{"formula": "cesium tin sulfide CsSnS3", "sg": "P-1, #2", "lab value": "band gap 2.44 eV (triclinic)", "xc": "DFT-HSE06", "theoretical smallest direct gap [eV]": 2.904}
{"formula": "In3GaAs2Sb2", "sg": "Fmm2, #42", "xc": "mBJ", "theoretical smallest direct gap [eV]": 0.318}
{"formula": "strontium magnesium niobium oxide SrMg2Nb2O8", "sg": "R3m, #160", "xc": "PBE0", "theoretical smallest direct gap [eV]": 5.979}
{"formula": "Cs2SnF6", "sg": "Fm-3m", "xc": "RS-DDH", "theoretical smallest direct gap [eV]": 11.22}
{"formula": "SnZrSSe3", "sg": "P21/m, #11", "xc": "HSE06+D3", "theoretical smallest direct gap [eV]": 1.614}
{"formula": "C7H4BrNO", "sg": "P21, #4", "case": "at 1 GPa", "xc": "rVV10", "theoretical smallest direct gap [eV]": 2.448}
{"formula": "GaBr2 (gallium dibromide)", "sg": "C2/m, #12", "xc": "DD-PBE0", "theoretical smallest direct gap [eV]": 4.079, "median energy of the optical transitions [eV]": 8.552}
{"formula": "potassium yttrium zinc chloride KYZnCl6", "sg": "P312, #149", "xc": "DFT-HSE06", "theoretical smallest direct gap [eV]": 5.776}
{"formula": "Sc6WO12", "sg": "R-3", "case": "+1.2% biaxial strain in the (0001) plane", "xc": "DFT-PBEsol", "theoretical smallest direct gap [eV]": 3.254}
{"formula": "montroydite (HgO)", "sg": "Pnma", "xc": "GLLB-SC", "theoretical smallest direct gap [eV]": 2.942}
{"formula": "C6H3Cl3", "sg": "C2/c", "xc": "r2SCAN+D3(BJ)", "theoretical smallest direct gap [eV]": 3.980}
{"formula": "Zr2Sn2S5Se3", "sg": "P3m1", "case": "at 2 GPa", "xc": "TASK", "theoretical smallest direct gap [eV]": 1.898}
{"formula": "C24H20Si", "sg": "P-421c, #114", "xc": "r2SCAN50", "theoretical smallest direct gap [eV]": 7.659}
{"formula": "keatite (silica)", "sg": "P43212, #96", "lab value": "SiO2 (P42/mnm): optical gap 8.75 eV (single crystal, 290 K, optical absorption threshold)", "xc": "DFT-HSE06", "theoretical smallest direct gap [eV]": 7.496}
{"formula": "C10H10I4N2Zn", "sg": "P21/c, #14", "xc": "PBEsol+D3", "theoretical smallest direct gap [eV]": 1.028}
{"formula": "CuBSSe", "sg": "Cc, #9", "case": "at 8 GPa", "xc": "M05-2X", "theoretical smallest direct gap [eV]": 4.635}
{"formula": "Ca3WO6 (tricalcium tungstate)", "sg": "P21/c, #14", "xc": "DFT-HSE06", "theoretical smallest direct gap [eV]": 4.852, "median energy of the optical transitions [eV]": 9.639}
{"formula": "NiAs-type barium oxide", "lab value": "BaO (NaCl type, Fm-3m): smallest direct gap 3.98 eV (single crystal, 2 K, direct gap at X point)", "xc": "GW (G0W0@PBEsol)", "theoretical smallest direct gap [eV]": 3.761, "median energy of the optical transitions [eV]": 9.050}
{"formula": "vacancy-ordered double perovskite Cs2TeCl6", "sg": "Fm-3m", "xc": "DFT (LDA)", "theoretical smallest direct gap [eV]": 2.607}
{"formula": "BaGe7P12", "sg": "R-3", "case": "-1% biaxial strain in the (0001) plane", "xc": "DFT-HSE06", "theoretical smallest direct gap [eV]": 1.792}
{"formula": "barium copper cadmium telluride Ba2Cu2Cd2Te5", "sg": "P1, #1", "case": "at 1.5 GPa", "xc": "HLE16", "theoretical smallest direct gap [eV]": 1.780}
{"formula": "SnGe3Se2Te2", "sg": "R3m, #160", "xc": "DFT-HSE06", "theoretical smallest direct gap [eV]": 0.752}
{"formula": "wurtzite-stannite CZTS", "xc": "M08-HX", "theoretical smallest direct gap [eV]": 4.276, "median energy of the optical transitions [eV]": 9.667}
{"formula": "F", "sg": "R-3m", "case": "at 8 GPa", "xc": "DD-RSH-CAM", "theoretical smallest direct gap [eV]": 11.60}
{"formula": "ordered In0.5Al0.5Se", "sg": "I-42d, #122", "xc": "DFT-r2SCAN", "theoretical smallest direct gap [eV]": 2.017}
{"formula": "CS2 (carbon disulfide)", "sg": "Pa-3, #205", "case": "-0.8% biaxial strain in the (001) plane", "xc": "SOGGA11-X", "theoretical smallest direct gap [eV]": 6.121}
{"formula": "C2N2Te3", "sg": "Pnma", "case": "at 2 GPa", "xc": "r2SCAN+rVV10", "theoretical smallest direct gap [eV]": 1.585}
{"formula": "francium sodium lithium selenide Fr2NaLiSe2", "sg": "P-4m2, #115", "case": "+3% uniaxial strain along [100]", "xc": "DFT-r2SCAN", "theoretical smallest direct gap [eV]": 2.403}
{"formula": "NaAlSiTe4", "sg": "I-4, #82", "xc": "DSH", "theoretical smallest direct gap [eV]": 3.025}
{"formula": "potassium aluminum selenide KAlSe2", "sg": "I-42d, #122", "case": "at 8 GPa", "xc": "WC", "theoretical smallest direct gap [eV]": 2.665}
{"formula": "C13H11Br2N2Sb", "sg": "Cm, #8", "xc": "DD-RSH-CAM", "theoretical smallest direct gap [eV]": 4.479}
{"formula": "Rb2TeCl4Br2", "sg": "I4/mmm", "case": "+1.6% uniaxial strain along [110], other dimensions held", "xc": "RS-DDH", "theoretical smallest direct gap [eV]": 4.264}